{"formula": "tetragonal SrNbO2S", "sg": "P4/mmm", "xc": "PW91", "D(E) averaged from about 0.2 eV below to about 0.2 eV above EF [states/eV per atom]": 0.259}
{"formula": "Pb5C2Ge3", "sg": "I-4m2", "xc": "PET-OMAD-S (machine-learned potential)", "bulk modulus K [GPa]": 53}
{"formula": "trigonal Ti3Se2Te4", "sg": "P3m1", "case": "uniaxial [11-20] strain of +4.5%", "xc": "r2SCAN+rVV10", "D(E) averaged from about 0.2 eV below to about 0.2 eV above EF [states/eV per atom]": 0.372}
{"formula": "trigonal ordered Mg0.25Zn0.75O", "sg": "P3m1", "case": "(10-10) biaxial strain, ε = -1%", "xc": "DFT-PBEsol", "directional harmonic mean hole mass ⟨1/mh*⟩⁻¹ [mₑ]": 0.683, "total energy per atom referenced to zero strain [meV atom⁻¹]": 1.457, "average in-plane stress (σxx + σyy)/2 (tensile > 0) [GPa]": -1.787}
{"formula": "Ta2Nb3VN6", "sg": "P3m1", "xc": "PET-MAD-S 1.6 (machine-learned potential)", "bulk modulus K [GPa]": 291}
{"formula": "BaAl2SnO6", "sg": "P4/mmm", "xc": "SevenNet-l3i5 (machine-learned potential)", "remark": "without LO-TO splitting", "highest phonon wavenumber at q = 0 (without LO–TO splitting) [cm^-1]": 826}
{"formula": "rock-salt PbS", "xc": "DFT-r2SCAN", "theoretical energy band gap [eV]": 0.67, "measured": "band gap 0.42 eV (NaCl type, 300 K, direct)"}
{"formula": "monoclinic Ge3HfO8", "sg": "C2/m", "xc": "TPSS", "theoretical minimum direct band gap [eV]": 2.249}
{"formula": "TiTaRu2", "sg": "P4/mmm", "case": "at 4 GPa", "xc": "MACE-MPA-0 (machine-learned potential)", "remark": "without LO-TO splitting", "highest phonon wavenumber at q = 0 (without LO–TO splitting) [cm^-1]": 281}
{"formula": "rock-salt BaO", "sg": "Fm-3m", "xc": "PBE+SOC", "isotropic shear modulus μ (Hill approximation) [GPa]": 39.50, "VRH-averaged elastic modulus E [GPa]": 99.90, "C11 [GPa]": 125.9, "C12 [GPa]": 43.10, "C44 [GPa]": 38.30, "Poisson's ratio νH in the Hill approximation": 0.265, "measured": "shear modulus 36.7 GPa, C11 126 GPa, C12 49 GPa, C44 34 GPa (NaCl structure), Poisson's ratio 0.297 (rock salt, 298 K, adiabatic, Hill average of single-crystal constants, ultrasonic pulse)"}
{"formula": "cubic perovskite KPbBr3", "xc": "SCAN", "average volume per atom [Å3/atom]": 40.9}
{"formula": "ThGa2", "sg": "I41/amd", "case": "+1.6% biaxial strain in the (001) plane, other dimensions held", "xc": "MACE-MPA-0 (machine-learned potential)", "softest optical mode frequency at q = 0 (negative if unstable) [cm^-1]": 52.07}
{"formula": "orthorhombic NbVP2", "sg": "Imm2", "case": "(001) biaxial strain, ε = -1.5%", "xc": "DFT (LDA)", "remark": "doubtful", "D(E) averaged from about 0.2 eV below to about 0.2 eV above EF [states/eV per atom]": 0.266}
{"formula": "LaScAl2O6", "sg": "R32", "xc": "optB88-vdW", "E_form [eV atom⁻¹]": -3.58}
{"formula": "Co2Ni2SiGe", "sg": "P3m1", "xc": "TPSS", "total magnetic moment per atom [μ_B/atom]": 0.11}
{"formula": "monoclinic BaS2", "sg": "C2/c", "case": "(001) biaxial strain, ε = +1%", "xc": "WC", "average volume per atom [Å3/atom]": 28.8, "measured": "unstrained BaS2 (C2/c): volume 29.04 Å³/atom (diffraction)"}
{"formula": "rhombohedral ordered Ge1.5Si1.5N4", "sg": "R3", "case": "uniaxial [0001] strain of +1%", "xc": "DFT-PBE", "remark": "doubtful", "directional harmonic mean hole mass ⟨1/mh*⟩⁻¹ [mₑ]": 1.374}
{"formula": "orthorhombic SrPbSn2O6", "sg": "Pmm2", "case": "fixed BaPbSn2O6 cell", "xc": "B3LYP", "theoretical energy band gap [eV]": 2.54}
{"formula": "monoclinic ordered ZnS0.25Se0.75", "sg": "Pm", "xc": "PBE+D3", "average volume per atom [Å3/atom]": 22.0}
{"formula": "Ti2CSn MAX phase", "case": "+1.5% shear deformation between [11-20] and [1-100]", "xc": "DFT-r2SCAN", "total energy per atom referenced to zero strain [meV atom⁻¹]": 0.961, "σ_shear [GPa]": 1.409}
{"formula": "monoclinic Li2V4O9", "sg": "C2/c", "xc": "PBE+U", "cell parameter a [Å]": 8.906, "b lattice parameter [Å]": 4.965, "unit-cell edge length c [Å]": 13.88, "angle between the a and c axes of the conventional cell [deg]": 90.80}
{"formula": "Cd4SSeTe2", "sg": "P-42m", "xc": "PET-OMat-S+D3(BJ) (machine-learned potential)", "E_form [eV atom⁻¹]": -0.46}
{"formula": "ZrHfS4", "sg": "R-3m", "xc": "LAK", "remark": "doubtful: it includes the strain energy of another functional's geometry", "E_form [eV atom⁻¹]": -1.46}
{"formula": "SnWO5", "sg": "Amm2", "case": "-1% biaxial strain in the (010) plane", "xc": "MACE-MPA-0 (machine-learned potential)", "total energy per atom referenced to zero strain [meV atom⁻¹]": 3.668, "average in-plane stress (σxx + σyy)/2 (tensile > 0) [GPa]": -4.163}
{"formula": "trigonal HfZrVN3", "sg": "P3m1", "xc": "DFT (LDA)", "remark": "doubtful", "average volume per atom [Å3/atom]": 10.4}
{"formula": "B2 CaPd", "xc": "DFT-PBE", "theoretical energy band gap [eV]": 0.00}
{"formula": "orthorhombic PdSn", "case": "(010) biaxial strain, ε = +0.5%", "xc": "DFT-PBEsol", "average volume per atom [Å3/atom]": 19.0, "measured": "unstrained PdSn (Pnma): volume 18.74 Å³/atom (diffraction)"}
{"formula": "cubic Rb2TeBr6", "sg": "Fm-3m", "case": "fixed Rb2TeCl6 cell", "xc": "DFT-PBE", "average nearest-neighbour interatomic distance [Å]": 2.938, "average Br-site bond length (first coordination sphere) [Å]": 2.709}
{"formula": "rhombohedral La2Ni5B2", "sg": "R-3m", "xc": "DFT-PBE", "cell parameter a [Å]": 5.276, "unit-cell edge length c [Å]": 30.31}
{"formula": "Hf2NS", "sg": "P4/mmm", "xc": "PBE+rVV10L", "theoretical energy band gap [eV]": 0.00}
{"formula": "rhombohedral AgCu2Sn", "sg": "R3m", "case": "P = 8 GPa", "xc": "DFT-r2SCAN", "average volume per atom [Å3/atom]": 14.8}
{"formula": "orthorhombic ordered Sn0.5Ge0.25Si0.25", "sg": "Pmm2", "xc": "PET-OMat-S (machine-learned potential)", "softest optical mode frequency at q = 0 (negative if unstable) [cm^-1]": 57.62}